Calculations on CrMnO$_4$ (space group Cmmm) with PBE yield a net moment of 0.2 μB/atom. Experiment gives Mn0.5Cr0.5O2 (alloy, orthorhombically distorted rutile, CaCl2 type, Pnnm) a saturation moment per atom of 0.107 μB.
Calculations on Fe4Co3Mn (space group Cmmm) with PBEsol yield a net moment of 2.2 μB/atom.
With PBE, we obtain for MnSe (space group I-4m2) (-2.4% biaxial strain in the (110) plane) a net moment of 0.0 μB/atom.
With r2SCAN, we obtain for FeCoPdNi (space group Pmmm) (-3% uniaxial deformation along [010]) a net moment of 1.5 μB/atom. Experimentally, unstrained Fe0.25Co0.25Ni0.25Pd0.25 (alloy, Fm-3m) has a saturation moment per atom of 1.458 μB (50 K, isothermal magnetization curve).
Calculations on K2NaFeF6 (space group Fm-3m) with HSE06 yield a net moment of 0.5 μB/atom.
Calculations on Mn$_4$HgPb (space group P$\bar{6}$m2) (+1.2% (10$\bar{1}$0) biaxial strain) with revTPSS yield a net moment of 0.0 μB/atom.
Calculations on Ni (space group I4/mmm) (at 8 GPa) with LDA (remark: doubtful) yield a net moment of 0.6 μB/atom. As measured, Ni (fcc, Fm-3m) at ambient pressure has a saturation moment per atom of 0.6 μB.
Calculations on PtFe (space group R$\bar{3}$m) (sheared by +1.5% between the [0001] and [1$\bar{1}$00] axes) with PBE yield a net moment of 1.6 μB/atom. When unstrained PtFe (P4/mmm) is measured, the saturation moment per atom is 1.7 μB (magnetization).
With r2SCAN, we obtain for CsMnAlF6 (space group Imma) a net moment of 0.0 μB/atom.
With HSE03, we obtain for Sr$_2$GeVO$_6$ (space group P$\bar{3}$m1) a net moment of 0.1 μB/atom.
Calculations on CoNiZnSn (space group P4mm) with rSCAN yield a net moment of 0.3 μB/atom.
With PBE, we obtain for Ta$_3$Ni$_{20}$B$_6$ (space group Fm$\bar{3}$m) a net moment of 0.0 μB/atom.
With SCAN, we obtain for Co$_2$Ni$_3$Cu$_3$ (space group P4mm) a net moment of 0.7 μB/atom.
Calculations on CoNiTi$_2$O$_6$ (space group R3) (uniaxially strained by +1.5% along [0001], zero transverse strain) with PBEsol yield a net moment of 0.5 μB/atom.
Calculations on AlV2O4 (space group Fd-3m) (started as Fd-3m) with LDA yield a net moment of 0.0 μB/atom.
With PBE, we obtain for an ultrathin sheet of Cr$_2$F$_3$Cl$_3$ (uniaxial strain of +1.6% in the sheet plane, transverse to the shortest primitive vector) a net moment of 0.8 μB/atom.